With HISS, we obtain for A15 Nb₃Ga a calculated E_gap of 0.00 eV. In experiments on it, the band gap is 0 eV (a metal, no gap).

Calculations on monoclinic ZrO₂(110) in No. 14 (3.6 Å slab) with PBEsol yield a calculated E_gap of 3.78 eV. In experiments on bulk ZrO2 (P21/c), the band gap is 5.5 eV.